Relaxed structures from a DFT study of Ir on Si's site in HfSiO4 (I41/amd)

They can include metastable forms and reference structures, such as a clean host or a free molecule. Learned potentials proposed many of the starting structures, and made any amorphous part.

A periodic cell (Hf16IrO64Si15, charge -2, atomic moments summing to 0.9 μB), relaxed in r2SCAN:
96
Lattice="6.5812 -6.5812 5.9708 6.5812 6.5812 5.9708 -6.5812 -6.5812 5.9708" pbc="T T T"
O -1.224 -1.612 2.635
O 1.219 -1.647 2.699
Si -0.034 -1.627 3.742
O 1.359 0.812 3.78
Hf 3.2 1.597 3.815
O 3.478 -0.472 4.142
O 3.271 -2.879 4.153
O -0.007 -2.888 4.787
O -0.285 -0.533 4.923
Hf -0.019 -4.93 5.238
Si 3.283 -1.653 5.217
O -4.515 -4.968 5.564
O 4.457 -4.946 5.593
O 4.514 1.663 5.649
O -2.105 -4.862 5.707
O 2.049 -4.937 5.654
O 2.092 1.852 5.75
O 2.032 -1.599 6.253
O 4.457 -1.624 6.326
Hf 6.533 -1.585 6.631
Si -3.38 -4.979 6.715
Si 3.288 -4.919 6.712
Hf -0.048 -1.652 6.713
Hf 6.579 5.087 6.712
Si 3.328 1.711 6.757
O 6.459 -3.54 6.878
O 6.642 -6.12 6.998
O -0.007 -6.14 7.123
O 0.008 -3.716 7.126
O 6.554 0.484 7.127
O 6.572 2.911 7.141
O -3.265 -6.185 7.779
O 3.321 -6.127 7.796
O -3.731 -3.789 7.813
O 3.3 -3.69 7.773
O 3.288 0.463 7.801
O 3.377 2.906 7.848
Hf -3.3 -8.225 8.21
Hf 3.301 -8.19 8.206
Si 0.005 -4.93 8.219
Hf 3.277 -1.621 8.2
Si 6.566 1.695 8.21
Ir 7.239 -4.455 8.423
O -1.216 -8.194 8.556
O 1.228 -8.151 8.596
O -1.251 -1.676 8.606
O 1.201 -1.648 8.601
O 5.325 -1.6 8.63
O 7.769 -1.579 8.617
O -1.239 -4.894 9.26
O 1.238 -4.921 9.278
O 5.355 1.657 9.313
O 7.789 1.65 9.287
O 5.459 -4.872 9.359
Si -0.013 -8.167 9.644
Hf 3.431 -4.914 9.682
Si -0.021 -1.644 9.676
Si 6.547 -1.636 9.691
Hf 9.864 1.648 9.696
Hf 3.265 1.67 9.709
O 3.256 -9.418 10.118
O 3.323 -6.992 10.125
O 3.276 -2.845 10.098
O 9.866 -2.843 10.08
O 3.279 -0.413 10.115
O 9.847 -0.425 10.1
O -0.033 -9.399 10.661
O -0.036 -6.957 10.738
O -0.033 -0.408 10.703
O -0.003 -2.843 10.762
O 6.581 -2.823 10.804
O 6.554 -0.41 10.771
Hf 6.598 -4.989 11.141
Hf -0.039 -11.492 11.246
Si 3.262 -8.211 11.197
Hf 0.009 -4.878 11.188
Si 3.276 -1.639 11.185
Si 9.866 -1.643 11.179
O 2.062 -4.919 11.61
O 4.495 -4.941 11.627
O 2.031 -8.151 12.246
O 4.497 -1.649 12.249
O 4.423 -8.347 12.336
O 2.071 -1.642 12.272
O 8.66 -1.629 12.266
O 11.08 -1.625 12.252
Si 3.271 -4.93 12.682
Hf 6.573 -1.648 12.663
O 6.582 -6.158 13.117
O 6.553 -3.691 13.116
O 3.269 -6.156 13.758
O 3.278 -3.719 13.767
Hf 3.236 -8.206 14.179
Si 6.569 -4.918 14.173
O 5.336 -4.939 15.233
O 7.806 -4.901 15.22

A periodic cell (Hf16IrO64Si15, charge -4, atomic moments summing to 0.9 μB), relaxed in r2SCAN with forces of up to 0.12 eV/Å left:
96
Lattice="6.5812 -6.5812 5.9708 6.5812 6.5812 5.9708 -6.5812 -6.5812 5.9708" pbc="T T T"
O 1.175 -1.637 2.636
O -1.268 -1.666 2.657
Si -0.043 -1.649 3.715
Hf 3.213 1.615 3.76
O 3.218 -2.904 4.113
O 3.295 -0.477 4.128
O -0.056 -2.874 4.791
O -0.068 -0.458 4.808
Hf -0.054 -4.983 5.206
Si 3.223 -1.694 5.194
O 4.418 -4.867 5.547
O -4.51 -4.99 5.567
O 2.027 -5.036 5.629
O -2.116 -4.928 5.628
O 2.063 1.641 5.705
O 4.498 1.615 5.65
O 2.016 -1.657 6.266
O 4.433 -1.696 6.279
Hf 6.487 -1.842 6.639
Si -3.343 -4.963 6.709
Si 3.275 -4.944 6.687
Hf -0.078 -1.654 6.691
Si 3.289 1.631 6.732
Hf 6.537 5.009 6.675
O 6.439 -6.2 6.944
O -0.039 -6.183 7.138
O -0.015 -3.761 7.095
O 6.598 0.407 7.11
O 6.541 2.853 7.097
Ir 6.818 -4.332 7.671
O -3.307 -6.206 7.752
O 3.328 -6.165 7.758
O -3.287 -3.756 7.787
O 3.23 -3.721 7.752
O 3.282 0.404 7.795
O 3.276 2.848 7.81
Hf -3.336 -8.263 8.189
Hf 3.265 -8.231 8.19
Si -0.016 -4.958 8.204
Hf 3.312 -1.664 8.204
Si 6.551 1.639 8.176
O 7.513 -2.586 8.315
O -1.265 -1.755 8.546
O -1.263 -8.265 8.584
O 1.189 -8.247 8.584
O 1.197 -1.703 8.578
O 5.378 -1.523 8.607
O -1.233 -4.967 9.275
O 1.215 -4.961 9.258
O 5.313 -4.824 9.343
O 8.143 -0.744 9.307
O 5.318 1.627 9.253
O 7.733 1.791 9.287
O 7.871 -5.106 9.438
Si -0.039 -8.253 9.648
Si -0.051 -1.733 9.624
Si 6.747 -1.589 9.598
Hf 3.382 -4.944 9.683
Hf 9.812 1.548 9.676
Hf 3.245 1.632 9.694
O 3.216 -9.45 10.111
O 3.251 -7.026 10.085
O 3.26 -2.861 10.083
O 9.802 -2.859 10.124
O 3.249 -0.442 10.109
O 10.306 -0.416 10.202
O -0.044 -9.482 10.714
O -0.051 -7.04 10.72
O -0.037 -2.927 10.725
O -0.018 -0.51 10.672
O 6.661 -2.791 10.76
O 6.325 -0.437 10.83
Hf 6.573 -4.914 11.009
Hf -0.086 -11.607 11.163
Si 3.238 -8.225 11.185
Hf -0.006 -4.977 11.181
Si 3.253 -1.664 11.175
Si 9.898 -1.625 11.182
O 2.055 -4.963 11.596
O 4.484 -4.954 11.623
O 4.46 -8.241 12.226
O 2.033 -1.674 12.242
O 8.655 -1.552 12.237
O 2.015 -8.191 12.255
O 11.057 -1.784 12.31
O 4.445 -1.717 12.271
Hf 6.54 -1.658 12.595
Si 3.264 -4.965 12.676
O 6.56 -3.715 13.049
O 6.541 -6.192 13.091
O 3.222 -3.742 13.741
O 3.289 -6.177 13.755
Si 6.541 -4.94 14.115
Hf 3.072 -8.258 14.238
O 5.303 -4.901 15.169
O 7.775 -4.948 15.183
